Simulation summary

Ta3VO10 (Amm2), biaxial ε∥ = -1.6%, (001) plane | r²SCAN | theoretical smallest direct gap 2.475 eV
HfWO5 (Pmn2_1), biaxial ε∥ = +0.5%, (010) plane | PBE0@PBE | theoretical band gap 2.95 eV
ZrGeO4 (P4/nbm) | SevenNet-0 (machine-learned potential) | bulk modulus 223 GPa; vs measured: ZrGeO4 (I41/a): bulk modulus = 238 GPa
AlVO4 (I4_1/a) | PET-OMAD-S (machine-learned potential) | elastic constant C11 312.4 GPa | elastic constant C12 138.2 GPa | elastic constant C13 70.59 GPa | elastic constant C33 37.10 GPa | elastic constant C44 34.33 GPa
Sc4GeO8 (C2/m), with the lattice vectors of Ga4GeO8 | GGA-PBEsol | mean electron effective mass 2.04 m_e
InGa3Te2Se2 (P3m1) | PET-OMat-S+D3(BJ) (machine-learned potential) | volume 28.3 Å³/atom
RuCoAl2 (P4/mmm) | SevenNet-l3i5 (machine-learned potential) | lowest optical phonon at the zone centre (negative if imaginary) 136.1 cm⁻¹
NaY2FeO6 (R-3), uniaxial strain ∥ [0001]: +3% | GGA-PBEsol | theoretical band gap 0.80 eV
KSrHfBiO6 (F-43m) | SevenNet-0 (machine-learned potential) | formation energy -2.27 eV/atom
TiSiCSn (Pmm2) | GGA-PBE | density of states within about 0.2 eV of the Fermi level 0.644 states/eV per atom | mean Fermi velocity 2.586 10⁵ m/s | spin polarisation near the Fermi level 5.49 % | largest spin moment on one atom 0.775 μB
Na2Si2O5 (P4/mmm), biaxial ε∥ = +0.5%, (100) plane | r²SCAN | volume 9.6 Å³/atom; vs measured: unstrained Na2Si2O5 (P21/c): volume = 12.80 Å³/atom (diffraction)
AuAlF4 (Cmmm), with the lattice vectors of AgAlF4 | GGA-PBEsol | theoretical smallest direct gap 0.705 eV